| Crystal | Space group | System | Method | Result | lab value |
|---|---|---|---|---|---|
| PdSn4 | Ccce | - | PET-OMat-S (machine-learned potential) | E_form -0.24 eV atom⁻¹ | formation enthalpy = -135 kJ/mol |
| RbMo3Te3 (rubidium molybdenum telluride) | P6_3/m | K atom occupying a Rb lattice site, 1 out of 4 | HSE06 hybrid DFT | calculated HOMO-LUMO energy gap ΔE_HL 0.000 eV | - |
| Sn2GeTe5Se | - | atomically thin sheet | DFT (PBEsol) | DOS near E_F (about ±0.4 eV) 0.500 states/eV per atom; mixing energy relative to isostructural Sn2GeSe6 and Sn2GeTe6 sheets 15.76 meV atom⁻¹ | - |
| BaSrSi4 | I-4m2 | (100) surface, 6.7 Å film | PET-OMAD-S (machine-learned potential) | surface energy 0.77 J/m2 | - |
| Lu | P63/mmc | (0001) surface, 13.4 Å film | DFT (PBE) | DOS near E_F (about ±0.2 eV) 2.022 states/eV per atom | - |
| intermetallic PtAu | R-3m | (11-20) facet, d_slab = 5.6 Å | SevenNet-0 (machine-learned potential) | surface energy 1.42 J/m2 | - |
| alpha-tin | Fd-3m | P on a lattice site, 1 out of 32 | r2SCAN meta-GGA | DOS near E_F (about ±0.4 eV) 0.122 states/eV per atom | - |
| intermetallic NiFe | P-6m2 | (11-20) facet, d_slab = 7.4 Å | DFT (PBE) | E_vac − E_F 3.73 eV | - |
| half-Heusler ScNiSb | - | - | SevenNet-l3i5 (machine-learned potential) | E_form -0.91 eV atom⁻¹ | - |
| beta-silicon nitride | - | - | HSE06@PBE | calculated largest gap near E_F 5.762 eV; calculated HOMO-LUMO energy gap ΔE_HL 5.762 eV | Si3N4 (amorphous): band gap = 5.0 eV (stoichiometric) |
| MnZn | Pm-3m | (110) surface, 12.5 Å film | DFT (PBEsol) | average nearest-neighbor distance 2.548 Å; film thickness t from the outermost nuclear positions 10.74 Å; minimum nearest-neighbour distance 2.538 Å | - |
| zinc orthostannate (Zn2SnO4) | Pbam | - | DFT (PBEsol) | crystal density 6.438 g cm⁻³; average nearest-neighbor distance 1.951 Å; lattice parameter a 5.177 Å; b-axis lattice constant 9.566 Å; c lattice constant 3.265 Å; average nearest-neighbor distance around Zn (CN = 6) 2.304 Å | Zn2SnO4 (spinel, Fd-3m): density = 6.393 g/cm³ (X-ray density) |
| In2Al2AsP2Sb | Pm | - | DFT (PBEsol) | average nearest-neighbor distance around P (CN = 4) 2.504 Å; average nearest-neighbor distance around As (CN = 4) 2.552 Å | - |
| ZrPtSi2 | Pmc21 | - | DFT (PBEsol) | E_form -0.66 eV atom⁻¹ | - |
| intermetallic LaPd2Ga3 | P6/mmm | neutral Pd on the Ga site, vs. pure elements, 36 atoms/cell | SevenNet-l3i5 (machine-learned potential) | E_f -0.26 eV | - |
| ordered W0.25Mo0.75O3 | Pm | P atom occupying an O lattice site (site 4 of 12), 4.17% P substitution | DFT-LDA | calculated largest gap near E_F 0.265 eV; calculated HOMO-LUMO energy gap ΔE_HL 0.032 eV | - |